Computed values

Within r2SCAN meta-GGA, HfGe (space group Cmcm, no. 63) is found to have a ΔH<sub>f</sub> of -0.67 eV/atom.
tetragonal cesium strontium chloride was studied in r2SCAN meta-GGA (remark: without LO-TO splitting), where its top zone-centre optical mode equals 240 cm⁻¹.
Within DFT (PBEsol), K<sub>2</sub>NaNbO<sub>8</sub> (space group I-42m, no. 121) is found to have an electron effective mass of 2.98 m0.
Within DFT (PBEsol), MgCdSe<sub>2</sub> (space group P2<sub>1</sub>/m, no. 11) is found to have a lowest zone-center optical phonon frequency (negative if imaginary) of 15.45 cm⁻¹.
Experiment gives unstrained NiCuSb2 (P-3m1) a volume of 18.26 Å³/atom (diffraction). NiCuSb2 (space group P-3m1) (-1% biaxial strain in the (11-20) plane) was studied in HSE06 hybrid DFT, where its cell volume per atom equals 18.1 Å^3/atom.
TaZr<sub>2</sub>TiN<sub>2</sub> (space group Amm2, no. 38) was studied in LAK (remark: doubtful: it includes the strain energy of another functional's geometry), where its ΔH<sub>f</sub> equals -1.19 eV/atom.
In the lab, unstrained CrSi2 (P6222) shows a smallest direct gap of 0.67 eV (optical absorption). Within PBE0-1/3, hexagonal chromium disilicide (-2.4% axial strain in the [0001] direction) is found to have a calculated smallest direct gap of 2.925 eV.
Ti<sub>5</sub>S<sub>4</sub> (space group I4/m, no. 87) was studied in HSE06 hybrid DFT, where its calculated VBM–CBM gap equals 0.00 eV.
Within HSE06 hybrid DFT, barium fluosilicate (space group Fm-3m, no. 225) (+1.5% isotropic strain within the (001) plane) is found to have a calculated VBM–CBM gap of 8.91 eV.
Within DFT (PBEsol), ScCu<sub>2</sub>Ga (space group P4/mmm, no. 123) is found to have a c<sub>13</sub> of 100.1 GPa, a c<sub>33</sub> of 150.7 GPa, a c<sub>44</sub> of 25.98 GPa, a direction-averaged ω<sub>p</sub> of 5.130 eV, an in-plane Drude plasma frequency of 5.398 eV and a bare c-axis plasma frequency ω<sub>p</sub>,c of 4.547 eV.
Within DFT (PBEsol), TaNbP<sub>2</sub> (space group Pmm2, no. 25) (+0.75% isotropic strain within the (010) plane) is found to have a cell volume per atom of 15.6 Å^3/atom.
Within HSE06 hybrid DFT, Sc<sub>5</sub>SbP<sub>4</sub> (space group Immm, no. 71) is found to have a density of electronic states g(E) within roughly 0.2 eV on either side of the Fermi level of 0.101 states/eV per atom.